Computed values

Crystal & Space group & System & Method & Remark & Result & lab value \\
\hline
Mg2Co3Cu3C2 & P-4m2 & at 7.5 GPa & DFT-LDA & - & near-Fermi-level density of states (DOS, window half-width ≈ 0.2 eV) 0.571 states/eV per atom & - \\
InBC & P-6m2 & - & rev-vdW-DF2 & doubtful: it includes the strain energy of another functional's geometry & formation enthalpy 0.39 eV/atom & - \\
GaBPSb & Pmm2 & - & PET-OMAD-S (machine-learned potential) & doubtful: it relaxed to a cell whose proportions differ from the given one's by over 8% & wavenumber of the lowest-lying optical phonon at the Brillouin zone centre (negative if imaginary) 103.5 cm^-1 & - \\
KYCoO3 & Imm2 & - & DFT (PBEsol) & - & near-Fermi-level density of states (DOS, window half-width ≈ 0.2 eV) 0.552 states/eV per atom; spin polarization near the Fermi level -96.69 %; largest local magnetic moment (spin contribution) 0.838 Bohr magnetons & - \\
Ba2HgTeO6 & Fm-3m & - & DFT (PBEsol) & - & volumetric mass density 7.665 g/cc; nearest-neighbor distance averaged over all atoms 2.188 angstrom; length of lattice vector a 8.460 angstrom; Hg-site bond length averaged over the 6 nearest neighbours 2.288 angstrom & - \\
AlGaO3 & R3c & +3.6% biaxial strain in the (0001) plane & GW (G0W0 from PBEsol) & - & calculated band-gap energy 5.55 eV & AlGaO3 (alloy, R-3c): band gap = 6.45 eV (film, XPS energy-loss onset) \\
GeO2 & C2221 & - & PET-OMat-S (machine-learned potential) & - & wavenumber of the lowest-lying optical phonon at the Brillouin zone centre (negative if imaginary) -59.07 cm^-1 & - \\
NiAs-type magnesium telluride & P6_3/mmc & - & PBE0@PBE & - & calculated band-gap energy 2.13 eV & MgTe (phase not stated): band gap = 3.49 eV \\
Pb3Si & R3m & - & MACE-MPA-0 (machine-learned potential) & - & volume 35.8 A^3/atom & - \\
Na6CSe & P-6m2 & - & DFT-LDA & - & near-Fermi-level density of states (DOS, window half-width ≈ 0.2 eV) 0.218 states/eV per atom & - \\
ordered Hf0.75Zr0.25O2 & Amm2 & - & HSE06@PBE & - & calculated Eg^dir 6.514 eV & - \\
Pb2TiSnO6 & P4/mmm & - & SevenNet-l3i5 (machine-learned potential) & - & elastic constant C44 81.37 GPa & - \\
Al2In2BiAs2Sb & Pmm2 & -1% uniaxial strain along [010] & PBE+D3 & - & energy relative to the unstrained structure 0.746 meV atom⁻¹; uniaxial tensile stress (negative in compression) -0.683 GPa & - \\
RuNbO4 & Cmmm & +1.2% uniaxial strain along [100] & DFT-LDA & - & longest center-to-vertex distance in the Ru coordination polyhedron 1.986 angstrom; average strain perpendicular to the loading direction -0.258 % & - \\
ordered Ga0.2Al0.8P & Imm2 & - & SCAN & - & calculated Eg^dir 1.927 eV & - \\
cristobalite-type boron phosphate & I-4 & +0.5% uniaxial strain along [100] & PBE+D3(BJ) & - & volume 10.2 A^3/atom & unstrained BPO4 (I-4): volume = 10.38 Å³/atom (diffraction) \\
HfSn3O6 & P4/mmm & at 6 GPa & MACE-MPA-0 (machine-learned potential) & - & volume 13.5 A^3/atom & - \\
WAl2 & P6_222 & on the lattice of WSi2 & SevenNet-0 (machine-learned potential) & - & GH 30.51 GPa; isotropic Young's modulus in the Voigt–Reuss–Hill (VRH) scheme 87.53 GPa; elastic constant C11 263.6 GPa; elastic constant C12 187.0 GPa; elastic constant C13 188.9 GPa; elastic constant C33 369.8 GPa & - \\
ordered BiGa0.5In0.5O3 & P-6m2 & - & SevenNet-0+D3(BJ) (machine-learned potential) & - & elastic constant C44 60.79 GPa & - \\
Mn3PtAu2Sb3 & P3m1 & - & r2SCAN meta-GGA & doubtful: it includes the strain energy of another functional's geometry & formation enthalpy -0.35 eV/atom & - \\
AuInSe2 & P3m1 & - & MACE-MPA-0 (machine-learned potential) & - & volume 30.0 A^3/atom & - \\
Fe3AlO6 & R3 & - & SevenNet-l3i5 (machine-learned potential) & - & K0 123 GPa & - \\
ordered Hg0.5Zn0.5S0.875Se0.125 & P3m1 & -3% uniaxial strain along [0001] & r²SCAN+D4 & doubtful: it includes the strain energy of another functional's geometry & energy relative to the unstrained structure 2.471 meV atom⁻¹ & - \\
W4VN5 & I4/m & at 4.5 GPa & BLYP & doubtful & near-Fermi-level density of states (DOS, window half-width ≈ 0.2 eV) 0.523 states/eV per atom; largest local magnetic moment (spin contribution) 1.843 Bohr magnetons & - \\
ScIrSi3 & I4mm & - & SevenNet-0 (machine-learned potential) & - & volume 16.1 A^3/atom & - \\
La2MnNiO6 & Fm-3m & - & r2SCAN meta-GGA & - & formation enthalpy -2.86 eV/atom & - \\
In2V2O3S3 & C2 & no spin & DFT-LDA & - & near-Fermi-level density of states (DOS, window half-width ≈ 0.4 eV) 0.606 states/eV per atom & - \\
tin dioxide (SnO2) & C222_1 & - & r2SCAN meta-GGA & doubtful: it includes the strain energy of another functional's geometry & formation enthalpy -1.44 eV/atom & SnO2 (rutile, P42/mnm): formation enthalpy = -138.8 kcal/mol, or -2.006 eV/atom \\
Ta3Fe8Al & P3m1 & - & DFT (PBE) & - & length of lattice vector a 4.767 angstrom; c lattice constant 7.815 angstrom & - \\
TiTaAl6 & P4/mmm & - & DFT (PBE) & - & length of lattice vector a 3.848 angstrom; c lattice constant 8.611 angstrom; volumetric mass density 5.089 g/cc; nearest-neighbor distance averaged over all atoms 2.721 angstrom & - \\
Mg2ZnCl6 & C2/m & +2% biaxial strain in the (100) plane & DFT-LDA & - & energy relative to the unstrained structure 2.791 meV atom⁻¹; average in-plane stress (σxx + σyy)/2 (tensile > 0) 1.039 GPa & - \\
MoSeTe & P-3m1 & -2.4% biaxial strain in the (0001) plane & rev-vdW-DF2 & - & strain along the (0001) plane normal 1.202 % & - \\